We ran PBE+D3(BJ) on ZrI4 (space group P2/c) and found that its volume is 39.8 Å³ per atom.

When zinc-blende Sn0.5Ge0.5 (-1% strain applied along the [111] axis) is calculated with CHGNet 0.3.0 (machine-learned potential), the volume is 30.4 Å³ per atom.

When CuZr (space group Pm-3m) (-1% uniaxial strain along [110]) is calculated with EAM (force field), the volume is 16.7 Å³ per atom.

We ran rev-vdW-DF2 on CrGaS2I2 (space group Pmm2) and found that its volume is 26.2 Å³ per atom.

When V2WNb2C5 (space group R-3m) (-2% biaxial strain in the (0001) plane) is calculated with DFT (PBEsol), the volume is 9.8 Å³ per atom.

When LiCdH2 (space group P4/mmm) (pressurized to 5 GPa) is calculated with r²SCAN+D3(BJ), the volume is 10.6 Å³ per atom.

We ran DFT (PBEsol) on ThCr2Si2-type BaCo2As2 (space group I4/mmm) and found that its volume is 18.8 Å³ per atom.

When CsCl-type RuSi (space group Pm-3m) is calculated with RPBE, the volume is 12.8 Å³ per atom.

When Pb2TiBiO6 (space group Fm-3m) (pressurized to 4 GPa) is calculated with DFT (PBEsol), the volume is 13.6 Å³ per atom.

We ran AM05 on LiPdGa2 (space group Fm-3m) (biaxial ε∥ = +2.4%, (001) plane) and found that its volume is 14.3 Å³ per atom. Measurements on unstrained LiPdGa2 (Fm-3m) find a volume of 13.87 Å³/atom (diffraction).

When Sn2Ga2Te5 (space group P-3m1) is calculated with DFT-LDA, the volume is 28.0 Å³ per atom.

We ran MACE-MPA-0 (machine-learned potential) on CuAu-I-type GaAs0.5Sb0.5 (biaxial ε∥ = -1.2%, (001) plane) and found that its volume is 26.4 Å³ per atom.

When wurtzite AlN (+0.8% strain applied along the [11-20] axis) is calculated with DFT (PBEsol), the volume is 10.5 Å³ per atom. In the lab, unstrained AlN (P63mc) shows a volume of 10.43 Å³/atom (diffraction).

We ran PBE+D3(BJ)-ATM on ordered Zr0.5Ti0.5SSe (space group P3m1) (biaxial ε∥ = -3%, (0001) plane) and found that its volume is 20.5 Å³ per atom.

We ran DFT-LDA on ordered Ga0.5Al0.5P (space group P3m1) and found that its volume is 19.9 Å³ per atom.

We ran PET-MAD-S 1.6 (machine-learned potential) on L12 LaSn3 and found that its volume is 27.2 Å³ per atom. Experiment gives it a volume of 27.34 Å³/atom (diffraction).